Simulation summary

At the DFT-r2SCAN level, LuY2As3 (P-3m1) shows a B0 of 83 GPa.
At the DFT-HSE06 level, FHgI (P4/nmm, No. 129) shows a calculated VBM–CBM gap of 0.5 eV.
At the DFT-PBE level, Cl6K3Lu (R3, No. 146) shows a V/N of 33 A^3/atom.
According to DFT-r2SCAN, KPt2S3 (R-3m, No. 166) has a V/N of 23 A^3/atom. In the lab, it shows a volume of 22.63 Å³/atom (diffraction).
At the DFT-r2SCAN level, MnO4Ti (I4_1/a, No. 88) shows a net magnetic moment μ of 0.0 μB/atom.
According to r2SCAN+rVV10, S2Ta5 (I4/mmm, No. 139) has a net magnetic moment μ of 0.0 μB/atom.
According to DFT-PBE, FeSb2SiTi4 (I4/mcm, No. 140) has a V/N of 17 A^3/atom.
According to DFT-HSE06, Ho2S3 (R-3c, No. 167) (remark: 4f levels left out) has a calculated VBM–CBM gap of 3.4 eV. As measured, Ho2S3 (monoclinic, P21/m) has a band gap of 2.58 eV.
At the DFT-r2SCAN level, ordered FrBaSb0.5As0.5 (Pmma, No. 51) shows a net magnetic moment μ of 0.0 μB/atom.
At the DFT-r2SCAN level, VFe2Be (Fm-3m) shows a mass per unit volume of 6.98 g cm⁻³, a cohesive energy of 4.49 eV/atom and an electronic density of states at the Fermi level N(EF) of 0.71 per eV per atom.
At the DFT-r2SCAN level, orthorhombic BaO3Si shows a mass per unit volume of 4.41 g cm⁻³ and a cohesive energy of 6.27 eV/atom. In experiments on it, the density is 4.4 g/cm³ (given as specific gravity).
At the DFT-PBE level, CMgN2 (R-3m, No. 166) (compare: mixture) shows an equilibrium volume V0 (GGA-PBE) of 11.20 A^3/atom and a PBE formation energy of -0.597 eV/atom. Experiment gives it a formation enthalpy of -60.3 kcal/mol (298 K).